Calculated properties

Compound, Space group, Case, observed, Functional, Remark, Result
ZrTi3Si3Ge, Pm, -, -, DFT-PBE, -, density of electronic states g(E) within roughly 0.4 eV on either side of the Fermi level 0.414 states/eV per atom
TiIrSi2, Pmc21, -, -, DFT-PBEsol, -, cell volume per atom 13.9 Å^3/atom
Pd2Pt2Si3Ge, Pm, -, -, DFT-PBEsol, -, ρ 10.48 g cm⁻³; mean nearest-neighbor separation 2.440 Å; cell length a 5.589 Å; b-axis length 3.570 Å; cell length c 6.031 Å; β (conventional cell) 90.09 degrees
Ga3Al3P5As, Pmm2, "tin atom occupying a phosphorus lattice site (Sn_P) (site 1 of 3), 1 in 10", -, HSE06+D3(BJ), -, theoretical largest eigenvalue gap in the neighborhood of the Fermi level 0.486 eV; theoretical HOMO-LUMO gap 0.000 eV
LiBr, -, "(001) film, about 14 Å thick", -, DFT-PBEsol, -, ionization potential (IP) 6.58 eV
NaCl-type AgI, -, "(110) slab, 12.7 Å film", bulk AgI (P63mc): band gap 2.8 eV, PBE0@PBE, -, theoretical Eg (direct) 2.596 eV
CaF2, -, "thin film exposing the (010) face, about 7 Å thick, with H for the outermost F", -, DFT-PBE, -, electron affinity 0.94 eV
MgCd2ZnTe4, I-4, -, -, DFT-PBEsol, -, bulk elastic modulus 42 GPa
HfZrTi2O8, I-4, -, -, DFT (r2SCAN), -, cell volume per atom 10.7 Å^3/atom
In3GaP4, P-43m, -, -, DFT-PBEsol, -, bulk elastic modulus 71 GPa
Ga2SeS, R3m, "two-dimensional structure, 1 layer", -, PBEsol+D3(BJ), doubtful, ionization potential (IP) 5.96 eV
Pt2Pd3, Immm, "(110) surface, 9.1 Å film", -, LDA (VWN), doubtful, density of electronic states g(E) within roughly 0.2 eV on either side of the Fermi level 2.039 states/eV per atom
Al3In5Ga2As10, Pm, -, -, PET-MAD-S 1.6+D3(BJ) (machine-learned potential), -, formation enthalpy -0.43 eV per atom
VCo2NiSi2, P21/m, "(010) surface, 5.3 Å film", -, DFT-PBE, -, E_vac − EF 4.55 eV
rock-salt NbC, Fm-3m, "(110) surface, 6.3 Å film", NbC (Fm-3m): work function 4.1 eV, DFT-PBEsol, -, E_vac − EF 4.05 eV
Hf5ZrC6, C2/m, "neutral carbon vacancy (V_C) (next to 4 Hf and 2 Zr), 24-atom cell", -, DFT-PBEsol, -, average outward displacement of the defect's nearest neighbors 0.067 Å; maximum host-atom displacement 0.077 Å
C49 TiSi2, -, "(001) slab, 3.6 Å film", -, PET-MAD-S 1.6 (machine-learned potential), -, γ_surf 1.76 J m⁻²
Ru2NiPt3Al6, Cm, -, -, PET-OMat-S (machine-learned potential), -, bulk elastic modulus 185 GPa
Ti2C, I41/amd, "oxygen atom occupying a carbon lattice site (O_C), 1 in 8", -, MACE-MPA-0 (machine-learned potential), -, substitution energy E_sub -3.07 eV
Hf2CN, C2/m, "(100) slab, 14.6 Å film", -, DFT-PBE, -, density of electronic states g(E) within roughly 0.2 eV on either side of the Fermi level 0.253 states/eV per atom
NiFe, -, "thin film exposing the (110) face, about 9 Å thick ({100} on the underlying cubic axes), with Ru for the outermost Fe", -, DFT-PBE, doubtful, density of electronic states g(E) within roughly 0.2 eV on either side of the Fermi level 1.201 states/eV per atom
TaNbC2, P4/mmm, "chromium atom occupying a niobium lattice site (Cr_Nb), 1 in 8", -, vdW-DF-cx, doubtful: it includes the strain energy of another functional's geometry, substitution energy E_sub 1.85 eV
InGaZnO4, R3m, "neutral interstitial oxygen (O_i), 28-atom cell", -, DFT-PBE, -, maximum host-atom displacement 0.674 Å
PbBi, Fm-3m, "(001) slab, 16.0 Å film", -, WC, doubtful: it includes the strain energy of another functional's geometry, γ_surf 0.32 J m⁻²
CoNi2Ge6, Immm, -, -, MACE-MPA-0 (machine-learned potential), -, G_VRH 38.80 GPa; VRH-averaged elastic modulus E 105.1 GPa; frequency of the highest optical mode at Γ in the computed cell 219.3 cm-1; Poisson's ratio νH in the Hill approximation 0.354; isotropic aggregate VP 4.886 km s⁻¹; transverse elastic wave velocity in the polycrystal 2.324 km s⁻¹
tetragonal YBa2Cu3O6, P4/mmm, -, "a = 3.854, c = 11.818 Å (tetragonal), density 6.19 g/cm³ (tetragonal oxygen-defect perovskite, single crystal, X-ray density from cell, single-crystal X-ray diffraction)", DFT-PBE, -, cell length a 3.873 Å; cell length c 12.15 Å; ρ 5.924 g cm⁻³; mean nearest-neighbor separation 2.091 Å; shortest nearest-neighbor distance 1.808 Å
TiMoC2, R-3m, "(11-20) slab, 4.5 Å film", -, DFT-PBEsol, -, density of electronic states g(E) within roughly 0.2 eV on either side of the Fermi level 0.415 states/eV per atom
PtPdAuIn, Pmm2, "(110) slab, 4.8 Å film", -, DFT-PBE, -, theoretical band gap Eg 0.00 eV
CV2, P-3m1, "(10-10) surface, 5.0 Å film", -, PET-OMat-S (machine-learned potential), -, γ_surf 3.10 J m⁻²
ScS, -, "thin film exposing the (110) face, about 9 Å thick, with La for the outermost Sc", -, rVV10, -, E_vac − EF 3.03 eV
chalcostibite-type CuSbSe2, -, "(010) slab, 4.0 Å film", -, DFT-PBE, -, γ_surf 0.12 J m⁻²
Zn6Te4SSe, P-4m2, -, -, DFT-PBEsol, -, formation enthalpy -0.48 eV per atom